| Formula | Symmetry | System | Functional | Remark | Result | expt. |
|---|---|---|---|---|---|---|
| C1 Si7 | Amm2, No. 38 | biaxial ε∥ = -1.2%, (100) plane | GFN1-xTB (tight binding) | - | average DOS within approximately ±0.2 eV of the Fermi level 0.154 states/eV per atom; strain energy per atom 3.580 meV/atom; mean biaxial stress (tension positive) -2.460 GPa | - |
| Ga1 Nb3 | Pm-3m, No. 221 | - | PET-MAD-S 1.6 (machine-learned potential) | - | volume 17.1 Å³ per atom | Ga1 Nb3 (Pm-3n): volume = 17.21 Å³/atom (diffraction) |
| Cr5 La3 O14 Sn1 | P321, No. 150 | - | PBE+U | - | net spin moment 0.65 μB/atom | - |
| WMoN2 | Pmm2 | +3% biaxial strain in the (010) plane | DFT (PBE) | - | cell length a 2.957 Å; unit-cell parameter b 2.827 Å; cell length c 5.129 Å; volumetric mass density 11.92 g/cm^3; nearest-neighbor distance averaged over all atoms 2.196 Å; shortest N–neighbor distance in the first coordination shell 2.177 Å | - |
| In1 N8 Sc1 Y6 | C2/m, No. 12 | biaxially strained by +2% in the (001) plane, cell otherwise fixed | DFT (PBEsol) | - | me* 0.29 m0 | - |
| zirconium disulfide | Pca2_1, No. 29 | - | HSE06@PBE | - | calculated minimum direct band gap 2.201 eV | - |
| ordered W0.5Mo0.5 | C2/m, No. 12 | ε = +1.5% along [010], all other strain components zero | PET-OMAD-S (machine-learned potential) | - | strain energy per atom 4.337 meV/atom; axial stress under uniaxial loading (tensile positive) 5.914 GPa | - |
| zinc-blende InP | F-43m | - | MACE-MPA-0 (machine-learned potential) | - | volume 26.7 Å³ per atom | volume = 25.41 Å³/atom (diffraction) |
| Al1 Cu1 O6 Ti2 | P4/mmm, No. 123 | - | DFT (PBE) | doubtful | average DOS within approximately ±0.2 eV of the Fermi level 0.072 states/eV per atom | - |
| rutile germania | - | - | DFT (PBEsol) | - | calculated minimum direct band gap 1.438 eV | band gap = 4.68 eV (rutile, 10 K, optical absorption) |
| manganese selenide | Cmc2_1, No. 36 | +2% uniaxial strain parallel to [010] | DFT (PBEsol) | - | cell length a 4.027 Å; unit-cell parameter b 6.958 Å; cell length c 6.632 Å; volumetric mass density 4.786 g/cm^3; nearest-neighbor distance averaged over all atoms 2.465 Å; shortest Se–neighbor distance in the first coordination shell 2.465 Å | unstrained MnSe (cubic, Fm-3m): density = 5.45 g/cm³ (298 K) |
| O10 Ta3 V1 | Pm, No. 6 | - | GLLB-SC | doubtful | me* 2.76 m0 | - |